Computed values

Ta2VO6 (Pnnm, #58)
functional: r2SCAN
total magnetic moment per atom: 0.0 μB per atom

CsMgFeS3 (Ama2, #40)
functional: r2SCAN+rVV10
total magnetic moment per atom: 0.0 μB per atom

SmBi2 (Cmcm, #63)
functional: the Hubbard-I limit (on PBEsol, with multiplets scaled to measurement)
position of the empty 4f level relative to E_F: 0.40 eV
Ln valence from DFT+Hubbard-I: 3

Li2MgZnP2 (P-4m2)
functional: r2SCANh
calculated energy band gap: 2.2 eV

NbMo2O6 (Pc, #7)
functional: r2SCAN+U
maximum local magnetic moment: 1.67 μ_B
magnetic polarization J: 0.00 T
energy gain of the FM state over the most stable alternative spin configuration: -6 meV per magnetic atom

WIr3 (Pm-3m, #221), (111) face
functional: r2SCAN
surface energy γ: 2.5 J m-2

Ca2ReAlP2 (Ibam, #72)
functional: vdW-DF3-opt2
total magnetic moment per atom: 0.0 μB per atom

NaMoSi2O6 (C2/c, #15)
functional: r2SCAN
total magnetic moment per atom: 0.0 μB per atom